| formula | space group | case | method | atomic volume [Å^3/atom] | measured |
|---|---|---|---|---|---|
| Nb3WPt4Si4 | No. 6 | - | PBEsol | 14.9 | - |
| CH4N2O | P21212 | at 0.5 GPa | r²SCAN+D3(BJ) | 7.6 | - |
| Mo2Co3Al | Cmmm | - | vdW-DF2 | 13.3 | - |
| Ti5Ni3Pd3Al | No. 44 | at 6 GPa | PET-OMat-S (machine-learned potential) | 13.9 | - |
| NiAs-type AlAs | - | -2% uniaxial strain along [0001] | MACE-MPA-0 (machine-learned potential) | 18.4 | unstrained AlAs (F-43m): volume = 22.67 Å³/atom (diffraction) |
| Sr3Ga2As4 | C2/c | -1.6% biaxial strain in the (100) plane | HSE06 | 26.5 | - |
| C6H14F2N2O10Sn2 | No. 2 | at 3 GPa | rVV10 | 8.8 | C6H14F2N2O10Sn2 (P-1) at ambient pressure: volume = 9.83 Å³/atom (diffraction) |
| SrCaNi2O4 | I4/mmm | - | PET-OMat-S (machine-learned potential) | 12.8 | - |